Crystal; Space group; Case; Theory; Remark; Result; experiment
MgZnSi2O6; Cm; -; optB88-vdW; -; calculated direct gap E_g,dir 3.769 eV; -
B2 AuCd; Pm-3m; -; BLYP; -; cell volume per atom 19.9 Å³/atom; volume = 18.30 Å³/atom (diffraction)
cubic Hf3N4; I-43d; -; DFT-PBE; -; conduction-band effective mass 0.37 mₑ; -
AuAg; R-3m; -; PET-OMAD-S (machine-learned potential); -; "Hill-averaged shear modulus G_H 35.05 GPa; E_VRH 96.93 GPa; ν_H 0.383; polycrystalline P-wave velocity 3.495 km/s; shear sound speed (polycrystalline) 1.523 km/s; elastic Debye temperature θ_D 200.1 K"; -
ordered Ge0.25Si0.75; P3m1; -; GFN1-xTB (tight binding); -; cell volume per atom 22.6 Å³/atom; -
KCdCl3; Pm-3m; -; LAK; -; ΔH_f -1.80 eV per atom; KCdCl3 (Pnma): formation enthalpy = -844.7 kJ/mol (298 K, quoted from Glushko's handbook)
ordered Cd0.5Zn0.5Te; P3m1; -; GW (G0W0 from PBE); -; calculated band gap E_g 1.33 eV; -
LaRu2Cd2B; P4/mmm; -; PET-MAD-S 1.6 (machine-learned potential); -; "C44 47.04 GPa; ν_H 0.312; polycrystalline P-wave velocity 4.793 km/s; shear sound speed (polycrystalline) 2.508 km/s; elastic Debye temperature θ_D 317.6 K"; -
Ca2ScVO6; I4/m; -; WC; -; calculated band gap E_g 1.63 eV; -
YbMg2Bi2; P-3m1; under biaxial strain of +2.4% in the (0001) plane; DFT-PBE; -; "unit-cell edge length a 4.880 Å; unit cell dimension c 7.545 Å; ρ_calc 6.826 g/cc; average nearest-neighbor distance ⟨d_NN⟩ 3.060 Å; shortest Bi–neighbor distance in the first coordination shell 2.994 Å; longest Bi–X distance (X = first-shell neighbor) 3.327 Å"; unstrained YbMg2Bi2 (P-3m1): a = 4.732, c = 7.652 Å (single crystal, single-crystal X-ray diffraction at 200 K)
Ti3AlC2; P6_3/mmc; ε_[0001] = +3%, uniaxial; DFT-PBEsol; -; "density of electronic states g(E) within roughly 0.4 eV on either side of the Fermi level 0.343 states/eV per atom; strain energy per atom 9.441 meV per atom; uniaxial tensile stress (negative in compression) 8.110 GPa"; -
Ca2ScTaO6; Amm2; -; DFT-PBE; doubtful; hole effective mass m_h* harmonically averaged over directions 1.553 mₑ; -